Within DFT-r2SCAN, Hf2Rh3IrZn2 (space group No. 224) is found to have a volume of 15.1 Å³/atom.
MgAl2B2 (space group No. 164) was studied in r2SCAN+rVV10, where its volume equals 13.4 Å³/atom.
Within r2SCAN+rVV10, TlScSe2 (space group No. 166) is found to have a volume of 25.7 Å³/atom.
As measured, RbSbS2 (P1) has a volume of 29.52 Å³/atom (diffraction). Within r2SCAN+rVV10, RbSbS2 (space group No. 9) is found to have a volume of 32.4 Å³/atom.
Within r2SCAN+rVV10, ZrRuZnSn (space group F-43m) is found to have a volume of 17.0 Å³/atom.
rock-salt thorium monocarbide (space group No. 225) was studied in DFT-r2SCAN, where its volume equals 19.3 Å³/atom.
Within r2SCAN+D4, LuSc2N2 (space group No. 164) is found to have a volume of 14.8 Å³/atom.
CoNi4Be8 (space group C2/m) was studied in DFT-r2SCAN, where its volume equals 8.5 Å³/atom.
In the lab, RhTe2 (Pa-3) shows a volume of 22.27 Å³/atom (diffraction). rhodium ditelluride (space group No. 58) was studied in vdW-DF-cx, where its volume equals 23.7 Å³/atom.
RbMo2O4 (space group No. 1) was studied in DFT-r2SCAN, where its volume equals 14.1 Å³/atom.
hexagonal U2Mo was studied in DFT (LDA), where its volume equals 17.3 Å³/atom.
K9Na3CdBe5F24 (space group No. 146) was studied in r2SCAN+rVV10, where its volume equals 14.1 Å³/atom.
RuONCl3 (space group No. 63) was studied in optB86b-vdW, where its volume equals 20.3 Å³/atom.
In experiments on BaNiO3 (P63mc), the volume is 13.20 Å³/atom (diffraction). Within DFT-HSE06, barium nickelate (space group No. 166) is found to have a volume of 12.7 Å³/atom.
ReAlGe (space group No. 129) was studied in DFT-r2SCAN, where its volume equals 14.3 Å³/atom.
Tl4CaO3 (space group No. 12) was studied in DFT-r2SCAN, where its volume equals 21.6 Å³/atom.